Calculated properties

Crystal & Symmetry & Method & Volume [Å³/atom] & experimental value \\
\hline
TiRhAs & Pnma, orthorhombic & r2SCAN meta-GGA & 14.9 & volume 14.88 Å³/atom (diffraction) \\
Ta$_8$N$_{13}$ & C2/m, monoclinic & r2SCAN meta-GGA & 12.8 & - \\
Li$_7$Pt$_2$Ag$_9$Sn$_6$ & Pmm2, orthorhombic & r2SCAN meta-GGA & 17.5 & - \\
SrIrPb2 & Cmcm & rev-vdW-DF2 & 25.9 & - \\
Ba$_2$LaIn$_4$B$_4$N$_4$ & P$\bar{6}$m2, hexagonal & GGA-PBEsol & 20.3 & - \\
ordered Ta$_4$Ge$_{0.5}$Si$_{0.5}$Sb$_2$N & I422, tetragonal & r2SCAN meta-GGA & 19.4 & - \\
CaV$_2$O$_6$ & C2/m, monoclinic & r2SCAN meta-GGA & 14.2 & - \\
Be$_4$ZrN$_4$ & C2/c, monoclinic & r2SCAN meta-GGA & 8.7 & - \\